DFT-PBEsol predicts that CaSnTeO6 (space group P312) (+3% [1-100] uniaxial strain, lateral dimensions fixed) has a hole eff. mass (directional harmonic avg.) of 3.438 m_e, an E_strained − E_unstrained of 8.019 meV atom⁻¹ and a stress along the uniaxial loading direction (positive for tension) of 6.653 GPa.
DFT-PBEsol gives Pb4MgSe2Te3 (space group I4mm) a formation enthalpy of -0.50 eV/atom.
DFT (LDA) predicts that FeIrPt6 (space group I4/mmm) (+2% isotropic strain within the (001) plane) has a magnetic moment of 0.52 μB per atom.
DFT-PBEsol predicts that Zn6SSe2Te3 (space group Pm) (-3% isotropic strain within the (001) plane) has a d_max from Te to its first coordination shell of 2.599 Å and a (001) out-of-plane strain of 2.009 %.
DFT-r2SCAN predicts that ordered Ba0.75Sr0.25PdTe (space group C2) (+1.5% isotropic strain within the (010) plane) (remark: doubtful: the gap is so narrow that the bands may be inverted) has a hole eff. mass (directional harmonic avg.) of 0.179 m_e.
PET-OMat-S (machine-learned potential) gives Pb3Sn3S2Se4 (space group P-3m1) a bulk modulus B of 48 GPa.
DFT (LDA) predicts that ordered Sc0.25In0.25Al0.5N (space group P4/mmm) has a calculated band gap E_g of 1.39 eV.
DFT-HSE06 predicts that In2HfBr2I4 (space group C2/m) has a calculated band gap E_g of 2.80 eV.
DFT-HSE06 predicts that TaNb4 (space group I4/m) (remark: doubtful: it includes the strain energy of another functional's geometry) has a formation enthalpy of 0.00 eV/atom.
DFT-PBEsol predicts that V2OF5 (space group C2) has a N(E) within ~0.2 eV of E_F of 0.546 states/eV per atom and a DOS spin polarization near E_F of 100 %.
BEEF-vdW gives C10H8N2 (space group P2_1/c) (at 1.5 GPa) (remark: doubtful) a hole eff. mass (directional harmonic avg.) of 4.505 m_e.
DFT-HSE06 predicts that Ag5Te2Cl (space group C2/m) has a density of 6.354 g/cc, an average nearest-neighbour interatomic distance of 2.753 Å, a cell length a of 7.153 Å, a cell length b of 7.297 Å, a lattice constant c of 9.076 Å and a lattice parameter β (conventional cell) of 113.7 deg.
rVV10 predicts that Hf2NbSnS8 (space group P2/m) has a N(E) within ~0.4 eV of E_F of 0.278 states/eV per atom, a shear modulus (VRH average) of 23.82 GPa, an E_VRH of 59.27 GPa and a ν_H of 0.244.
DFT-HSE06 predicts that ordered Hf2Fe2CuRhAl0.5In1.5 (space group Fmm2) (remark: not the ground state) has a N(E) within ~0.4 eV of E_F of 0.268 states/eV per atom, a DOS spin polarization near E_F of 18.89 % and a largest on-site spin moment of 2.850 μ_B.
DFT-r2SCAN predicts that FeIn4 (space group Im-3m) (magnetic configuration: parallel) has a N(E) within ~0.4 eV of E_F of 0.370 states/eV per atom, a DOS spin polarization near E_F of 16.02 % and a largest on-site spin moment of 2.488 μ_B.
DFT-HSE06 gives La2SbSe (space group Fd-3m) (remark: doubtful: it includes the strain energy of another functional's geometry) an energy relative to the ordered R-3m structure of -0.995 meV atom⁻¹.
TM gives Cu2SnTe3 (space group Imm2) (+1.5% isotropic strain within the (010) plane) a N(E) within ~0.2 eV of E_F of 0.130 states/eV per atom.
MACE-MPA-0 (machine-learned potential) predicts that Co2NiIr2Al5 (space group P1) (atomic ordering with P1 symmetry) has a shear modulus (VRH average) of 96.47 GPa, an E_VRH of 250.1 GPa, a maximum zone-centre vibrational frequency of the computational cell of 392.6 cm⁻¹, an energy relative to the ordered Cm structure of -0.425 meV atom⁻¹, a ν_H of 0.296 and a longitudinal wave speed c_L in a polycrystal of 6.040 km s⁻¹.
DFT-PBEsol gives PtNi2Sn4 (space group R-3m) an average volume per atom of 18.9 Å³ per atom.
BEEF-vdW gives NbCoCu4 (space group F-43m) (+3% biaxial strain in the (001) plane, other dimensions held) a calculated band gap E_g of 0.00 eV.
r2SCAN+rVV10 gives Ca3Ag2Sn2As4 (space group P-3m1) (+1% equibiaxial strain in (0001), other strain components zero) an average nearest-neighbour interatomic distance of 2.811 Å, a smallest first-neighbour distance of silver of 2.525 Å and a d_max from Ag to its first coordination shell of 2.525 Å.
MS2 gives NaBaHgBi (space group F-43m) (+1% isotropic strain within the (111) plane) (remark: doubtful) a hole eff. mass (directional harmonic avg.) of 0.194 m_e.
SevenNet-0 (machine-learned potential) predicts that As3Se3O (space group P6_3/m) (remark: doubtful: it relaxed to a cell whose proportions differ from the given one's by over 8%) has an average volume per atom of 24.5 Å³ per atom.
SevenNet-0+D3(BJ) (machine-learned potential) predicts that Si3CO8 (space group C2) has an average volume per atom of 14.2 Å³ per atom.
DFT-PBEsol predicts that Y3TiSn2N2 (space group P3m1) has a N(E) within ~0.2 eV of E_F of 0.441 states/eV per atom, a shear modulus (VRH average) of 65.53 GPa, an E_VRH of 163.9 GPa, an elastic stiffness coefficient c11 of 188.4 GPa, an elastic stiffness coefficient c12 of 67.85 GPa and an elastic stiffness coefficient c13 of 65.32 GPa.
rVV10 predicts that C20H12F2N4O4 (space group C2/c) (+1.5% biaxial strain in the (100) plane) has a cell length a of 10.08 Å, a cell length b of 9.741 Å, a lattice constant c of 17.43 Å, a density of 1.617 g/cc, an average nearest-neighbour interatomic distance of 1.186 Å and a smallest first-neighbour distance of nitrogen of 1.337 Å. In experiments on C20H12F2N4O4 (C2/c), a = 10.8, b = 9.616, c = 17.421 Å (single crystal, 293 K, single-crystal diffraction, on the paper's own axes).
optB86b-vdW predicts that C18H16N4O2 (space group P-1) (at 2 GPa) has a calculated minimum direct energy gap of 1.538 eV.
r2SCAN+rVV10 gives C5H8Te3 (space group C2/c) a calculated minimum direct energy gap of 1.079 eV.
PET-OMAD-S (machine-learned potential) gives Cd4BeSTe4 (space group R3m) a bulk modulus B of 46 GPa.
PET-OMat-S (machine-learned potential) predicts that VNi (space group Pm-3m) has an average volume per atom of 12.3 Å³ per atom.
DFT-PBEsol predicts that CuGeO3 (space group R3c) has a calculated band gap E_g of 0.00 eV. In the lab, CuGeO3 (orthorhombic chain germanate, Pmma) shows a band gap of 3.5 eV (optical absorption).
PET-OMat-S (machine-learned potential) gives FeCo2Rh (space group C2/m) an average volume per atom of 11.5 Å³ per atom.